Calculated properties

formula, space group, system, method, remark, result, measured
monoclinic Cs2KRbSe6, Cm, -, HSE06 hybrid DFT, -, ΔH_f -0.9 eV/atom, -
orthorhombic Cd3STe2, Imm2, -, r²SCAN+rVV10, -, direction-averaged hole mass m_h (harmonic mean) 0.229 m_0, -
Cu2Al, I4/mmm, -, SOGGA11, -, average volume per atom 13 Å3/atom, -
rhombohedral CdHg3Zn3Se7, R3m, -, Stillinger-Weber (force field), -, average volume per atom 26 Å3/atom, -
HfZr2S4Se2, P-3m1, -, r²SCAN+D3(BJ), -, ΔH_f -1.8 eV/atom, -
NO2, P-1, at 4.5 GPa, DD-r²SCANH, -, calculated min. direct gap 5.984 eV, -
tetragonal BaLa2O2, I4/mmm, +3% biaxial strain in the (110) plane, AM05, doubtful: it relaxed to a cell whose proportions differ from the given one's by over 8%, electronic DOS in a window of about ±0.2 eV centered on the Fermi energy 1.054 states/eV per atom; elastic strain energy 8.690 meV per atom; average in-plane stress (σ_xx + σ_yy)/2 (tensile > 0) 1.655 GPa, -
KAg2AsCl6, R-3, -, WC, -, ΔH_f -1.0 eV/atom, -
orthorhombic C5H3Br2N, Fmm2, -, HSE06+D3(BJ), without LO-TO splitting, ω_max(Γ) 3247 cm^-1, -
tetragonal Al3Mo2Cu, P4/mmm, +2% biaxial strain in the (001) plane, PBEsol+SOC, -, electronic DOS in a window of about ±0.2 eV centered on the Fermi energy 0.563 states/eV per atom; elastic strain energy 8.898 meV per atom; average in-plane stress (σ_xx + σ_yy)/2 (tensile > 0) 4.756 GPa, -
Li2CdSiSe4, Pmn21, -, DFT (PBEsol), -, average electron effective mass 0.20 m_0, -
ScAl3C3, P63/mmc, -, SCAN+rVV10, doubtful: the gap is so narrow that the bands may be inverted, average electron effective mass 0.37 m_0, -
SrAg2SnSe4, I-42m, -, r2SCAN meta-GGA, -, calculated VBM–CBM gap 0.0 eV, -
rhombohedral CeIr3, R-3m, +1.6% uniaxial strain along [11-20], DFT (PBEsol), -, average volume per atom 18 Å3/atom, unstrained CeIr3 (R-3m): volume = 17.65 Å³/atom (diffraction)
trigonal CsHgTlCl6, P312, -, r²SCAN+SOC, -, calculated min. direct gap 2.579 eV, -
cubic CrMn2, Fd-3m, -, r2SCAN meta-GGA, -, average volume per atom 11 Å3/atom, -
tetragonal Na2O, P4_2/mnm, -, MACE-MPA-0 (machine-learned potential), -, average volume per atom 17 Å3/atom, Na2O (Fm-3m): volume = 14.25 Å³/atom (diffraction)
rhombohedral Li2CaPbCl6, R3, -, r2SCAN meta-GGA, -, average volume per atom 24 Å3/atom, -
B27 TiSi, -, +4.5% shear strain between [001] and [010], DFT (PBEsol), -, electronic DOS in a window of about ±0.2 eV centered on the Fermi energy 0.305 states/eV per atom; elastic strain energy 9.068 meV per atom; τ_shear 4.421 GPa, -
C6H6BFO2, P21/c, +2% biaxial strain in the (010) plane, GW (G₀W₀@PBE), -, calculated VBM–CBM gap 6.4 eV, -
monoclinic Ti2N2O, C2/m, -, DFT-LDA, -, calculated min. direct gap 1.254 eV, -
rhombohedral Sn2BiNbO6, R3, -, GW (G₀W₀@r²SCAN), -, calculated VBM–CBM gap 3.0 eV, -
Zr2NiS4, Cm, -4.5% uniaxial strain along [010], DFT (PBEsol), -, calculated VBM–CBM gap 0.0 eV, -
hexagonal Dy3Ag3Si2Ge, P-62m, -, HISS, -, net spin moment 1.7 μB per atom, -